| Crystal | Space group | System | expt. | Theory | Calculated band gap [eV] |
|---|---|---|---|---|---|
| SnSi2 | I41/amd | - | - | r2SCAN meta-GGA | 0.00 |
| rock-salt silver chloride | - | - | band gap 3.0 eV | WC+SOC | 0.67 |
| Hf4CN3 | C2/m | C2/m order with 38% unlike pairs | - | SCAN | 0.00 |
| cubic perovskite cesium cadmium fluoride | Pm-3m, no. 221 | (001) in-plane biaxial strain of -2% | - | revPBE | 3.57 |
| vacancy-ordered double perovskite rubidium hexachlorostannate | Fm-3m, no. 225 | uniaxial [110] strain of +3% | unstrained Rb2SnCl6 (Fm-3m): optical gap 4.42 eV (powder, diffuse reflectance) | GW (G0W0 from PBE) | 5.03 |
| Ta2O5 | Cmmm | +1% biaxial strain in the (001) plane, other dimensions held | unstrained Ta2O5 (phase not stated): band gap 4.2 eV (300 K) | mBJ | 3.53 |
| MoV4C5 | R-3m | at 8 GPa | - | DFT-LDA | 0.00 |
| ordered Sc0.5Al0.5N | P3m1, no. 156 | - | - | HSE06+D3(BJ) | 4.42 |
| ordered Zr0.25Hf0.75O2 | Cmmm, no. 65 | - | - | mBJ | 4.94 |
| SnF2Br2 | Cmmm, no. 65 | - | - | GLLB-SC | 3.16 |
| PtNi7Si8 | Cm | +3% uniaxial strain along [010] | - | DFT (PBE) | 0.00 |
| MgScYO4 (magnesium scandium yttrium oxide) | Aem2, no. 39 | P = 12 GPa | - | HSE06 hybrid DFT | 5.37 |